Benchmark for C6H4BrNO2 (P21/c)

Volume
- expt.: 11.62 Å³/atom (120 K, diffraction)
- expt.: 11.79 Å³/atom (150 K, diffraction)
- calculated, r2SCAN+rVV10: 10.93 Å³/atom